Calculated properties

r2SCAN predicts that Al6P5As (C222) has a length of lattice vector a of 5.514 Å, a b lattice parameter of 16.54 Å and a unit-cell parameter c of 5.507 Å.

HSE06 predicts that Hf substituting for vanadium (Hf_V) in zinc orthovanadate (#64) (1 in 4) has a calculated largest eigenvalue gap in the neighborhood of the Fermi level of 3.893 eV and a calculated HOMO-LUMO energy gap ΔEHL of 0.000 eV. When undoped Zn3V2O8 (Cmce) is measured, the band gap is 2.96 eV (powder, UV-vis absorption edge with integrating sphere).

PBEsol gives Ag3PS3 (R3c) a harmonic mean of the directional hole effective masses of 0.520 m_e and a frequency of the highest optical mode at Γ in the computed cell of 423.3 cm-1.

r2SCAN predicts that MoCo3SiGe3 (#1) has an atomic volume of 12.8 Å3/atom.

SG4 gives Bi substituting for Nb (Bi_Nb) (site 1 of 2) in TaNb2N3 (#164) (1 in 16) a substitutional energy of 6.51 eV.

PBEsol gives Co substituting for Mo (Co_Mo) in tetragonal strontium molybdate (25% Co) a total spin magnetic moment of the cell of 1 μB and a largest local spin magnetic moment μ_spin of 0.495 μB.

r2SCAN+SOC gives VRu2Zn (Fm-3m) a D(E) averaged from about 0.2 eV below to about 0.2 eV above EF of 0.842 states/eV per atom and an avg. Fermi velocity vF of 3.370 10⁵ m/s.

HSE06 gives the (110) VW2Cr3 surface (#123) (4.2 Å film) (remark: doubtful: it includes the strain energy of another functional's geometry) a specific surface energy of 3.67 J/m^2.

PET-OMat-S (machine-learned potential) gives the (10-10) Ti2Mn3Si surface (#194) (4.1 Å film) a specific surface energy of 2.58 J/m^2.

PBEsol predicts that Zr4P3O (Cmmm) has a D(E) averaged from about 0.4 eV below to about 0.4 eV above EF of 0.502 states/eV per atom.

HSE06 gives the (100) CaPtZnAl2 surface (#107) (8.2 Å film) a calculated E_gap of 0.00 eV.

PBEsol gives Cu2InSn (#59) a heat of formation of -0.02 eV/atom.